Computed values

Calculations on Mo2SrBaO8 [Pm, No. 6] ((100) plane strained biaxially by -0.8%) with HSE (remark: without LO-TO splitting) yield a highest-frequency Γ mode without LO–TO splitting of 958 cm^-1. As measured, unstrained Mo2SrBaO8 (alloy, I41/a) has a highest zone-centre phonon of 892 cm⁻¹ (FT-Raman). With GGA-PBEsol, we obtain for HfGeO4 [C222_1, No. 20] (remark: without LO-TO splitting) a highest-frequency Γ mode without LO–TO splitting of 1019 cm^-1. With r²SCAN, we obtain for Al3NP2 [Imm2, No. 44] (remark: without LO-TO splitting) a highest-frequency Γ mode without LO–TO splitting of 669 cm^-1. With GGA-PBEsol, we obtain for Ag2SiS3 [Cmc21] (remark: without LO-TO splitting) a highest-frequency Γ mode without LO–TO splitting of 557 cm^-1. Calculations on Zn2CdHgTe4 [P-4m2, No. 115] with PET-OMat-S (machine-learned potential) (remark: without LO-TO splitting) yield a highest-frequency Γ mode without LO–TO splitting of 177 cm^-1. With HSE, we obtain for In3CuBa [Pm-3m, No. 221] (remark: without LO-TO splitting) a highest-frequency Γ mode without LO–TO splitting of 198 cm^-1. Calculations on RuO2 [P42/mnm] (-1.5% biaxial strain in the (110) plane) with r²SCAN (remark: without LO-TO splitting) yield a highest-frequency Γ mode without LO–TO splitting of 749 cm^-1. In experiments on unstrained RuO2 (rutile, P42/mnm), the highest zone-centre phonon is 716 cm⁻¹ (single crystal, B2g, highest of Raman-active modes only, Raman scattering). With GGA-PBEsol, we obtain for AuTa [P4/mmm, No. 123] (remark: without LO-TO splitting) a highest-frequency Γ mode without LO–TO splitting of 152 cm^-1.